GGA-PBE run on CaAl2Si2 (P-3m1, trigonal) finished: N(E) within ~0.2 eV of EF = 0.131 states/eV per atom
MACE-MPA-0 (machine-learned potential) run on γ-TaNO finished: E_form = -2.04 eV/atom
GGA-PBE run on YRe2SiC (Cmcm, orthorhombic), +1.5% [100] uniaxial strain finished: calculated band gap Eg = 0.00 eV
GGA-PBE run on KLiTaNbO6 (R3) (remark: doubtful: it includes the strain energy of another functional's geometry) finished: E_form = -2.58 eV/atom
rev-vdW-DF2 run on hafnium diselenide (Pa-3, cubic) finished: cell volume per atom = 23.6 Å^3/atom
GGA-PBE run on AuScSTe (R3m, rhombohedral) finished: mass per unit volume = 5.977 g/cc, average nearest-neighbor distance ⟨dNN⟩ = 2.531 angstrom, cell length a = 4.313 angstrom, lattice constant c = 20.78 angstrom, average distance from the Sc site to the atoms in its nearest-neighbour shell = 2.393 angstrom
GGA-PBEsol run on PbGa2H2 (P-3m1) finished: E_form = 0.17 eV/atom
SevenNet-0 (machine-learned potential) run on RuCo2Ni2Si10 (I4mm, tetragonal), -2.25% biaxial (001) strain at constant perpendicular cell length finished: elastic strain energy = 13.61 meV per atom, ⟨σ∥⟩ (tension positive) = -7.582 GPa
GFN1-xTB (tight binding) run on ordered InP0.8As0.2 (R3m, rhombohedral) finished: cell volume per atom = 26.9 Å^3/atom
MACE-MPA-0 (machine-learned potential) run on TaNb3V2C3 (Cm, monoclinic) finished: lowest zone-center optical phonon frequency (negative if imaginary) = 104.8 1/cm
r²SCAN run on Ti2CSn MAX phase (P63/mmc), +6.75% shear strain between [0001] and [1-100] finished: N(E) within ~0.2 eV of EF = 0.451 states/eV per atom, elastic strain energy = 20.85 meV per atom, shearing stress (τ) = 6.538 GPa
GFN1-xTB (tight binding) run on TaNbW2S8 (Cmmm, orthorhombic) finished: N(E) within ~0.4 eV of EF = 0.642 states/eV per atom
MACE-MPA-0+D3(BJ) (machine-learned potential) run on CsSnI2Br (P4/mmm), +2.4% biaxial strain in the (001) plane finished: cell volume per atom = 46.4 Å^3/atom
r²SCAN run on hcp elemental silver (P63/mmc, hexagonal) (remark: doubtful) finished: mean magnitude of the group velocity on the Fermi surface = 14.20 10⁵ m/s
GGA-PBE run on ZnSnO3 (P2/c) (remark: doubtful) finished: Hill shear modulus = 34.73 GPa, isotropic Young's modulus in the Voigt–Reuss–Hill (VRH) scheme = 92.39 GPa, Poisson's ratio (Hill) = 0.330, polycrystalline longitudinal sound velocity = 4.557 km s⁻¹, speed of sound (shear waves, polycrystal) = 2.295 km s⁻¹, Debye temperature from elastic wave velocities = 337.6 K
LDA run on NiAl4 (C2/m), at 5 GPa finished: longest Ni bond length in the first coordination shell = 2.721 angstrom, change in cell volume = -4.950 %
r2SCAN0 run on SrLa2TiO6 (R32) finished: calculated band gap Eg = 4.58 eV
GGA-PBEsol run on V4Ag5 (I4/mmm) finished: E_form = 0.21 eV/atom
GGA-PBEsol run on SZO (Pnma, orthorhombic), -0.75% [010] uniaxial strain finished: elastic strain energy = 0.602 meV per atom, uniaxial stress σ (positive in tension) = -1.820 GPa
LDA run on InAlPBi (R3m, rhombohedral), -4.5% equibiaxial strain in (0001) finished: cell volume per atom = 25.9 Å^3/atom
rVV10 run on ordered Si0.25Sn0.75Se2 (Cmmm, orthorhombic), at p = 1 GPa finished: calculated band gap Eg = 0.00 eV
TPSS run on La2RuMnO6 (Fm-3m, cubic) finished: calculated band gap Eg = 0.00 eV
GW (G0W0 from LDA) run on InGaN2 (P3m1), at 6 GPa finished: calculated lowest direct bandgap = 1.040 eV; vs experiment: In0.5Ga0.5N (alloy, wurtzite, P63mc): band gap 1.75 eV (film, 295 K, optical absorption)
GGA-PBE run on In4Sb3P (P-43m) (remark: without LO-TO splitting) finished: highest optical phonon frequency at Γ = 258 1/cm
GGA-PBEsol run on aluminum nitride, +0.75% equibiaxial strain in (0001) finished: calculated lowest direct bandgap = 3.924 eV; vs experiment: unstrained AlN (wurtzite, P63mc): band gap 6.2 eV (300 K, direct)
r²SCAN run on NaBiTi2O6 (C2/m), -1% biaxial strain in the (100) plane finished: longest Bi bond length in the first coordination shell = 2.363 angstrom, lattice strain Δd/d0 of the (100) planes = 0.864 %
rigid-ion Morse (force field) run on ordered Sn0.5Si0.5O2 (P21, monoclinic) (remark: doubtful: it relaxed to a cell whose proportions differ from the given one's by over 8%) finished: cell volume per atom = 14.5 Å^3/atom
GGA-PBE run on TiTa3NbC5 (R3m, rhombohedral) finished: cell length a = 3.152 angstrom, lattice constant c = 38.50 angstrom, mass per unit volume = 11.18 g/cc, average nearest-neighbor distance ⟨dNN⟩ = 2.221 angstrom, shortest C–neighbor distance in the first coordination shell = 2.194 angstrom, longest C bond length in the first coordination shell = 2.247 angstrom
GGA-PBEsol run on ordered In0.5Al0.5Sb (Cm, monoclinic), -1.5% equibiaxial strain in (010) finished: cell length a = 16.38 angstrom, b-axis lattice constant = 4.525 angstrom, lattice constant c = 10.51 angstrom, mass per unit volume = 5.123 g/cc, average nearest-neighbor distance ⟨dNN⟩ = 2.686 angstrom, shortest Al–neighbor distance in the first coordination shell = 2.627 angstrom
GGA-PBEsol run on CrFeB8 (P2/m), +3% uniaxial strain along [100] finished: N(E) within ~0.2 eV of EF = 0.256 states/eV per atom, elastic strain energy = 9.325 meV per atom, uniaxial stress σ (positive in tension) = 13.50 GPa
PBE+D4 run on rock-salt gallium(III) arsenide finished: N(E) within ~0.2 eV of EF = 0.545 states/eV per atom, mean magnitude of the group velocity on the Fermi surface = 9.586 10⁵ m/s, energy relative to zinc blende = 243.6 meV per atom
PET-OMat-S (machine-learned potential) run on ordered MoSi0.5Ge1.5 (Pm, monoclinic), +2% equibiaxial strain in (001) finished: elastic strain energy = 11.15 meV per atom, ⟨σ∥⟩ (tension positive) = 5.561 GPa